Na4IrO4 (I4/m): theory against experiment

Lattice constant a: calculated: PBE 7.262 Å; PBEsol 7.091 Å | experiment: 7.184 Å (tetragonal, 300 K, powder XRD)
Curie-Weiss temperature: calculated: r2SCAN -49 K | experiment: -74 K (fitted between 100 and 400 K, from the magnetic susceptibility, on a powder)
Lattice constant c: calculated: PBEsol 4.7 Å; PBE 4.762 Å | experiment: 4.725 Å (tetragonal, 300 K, powder XRD)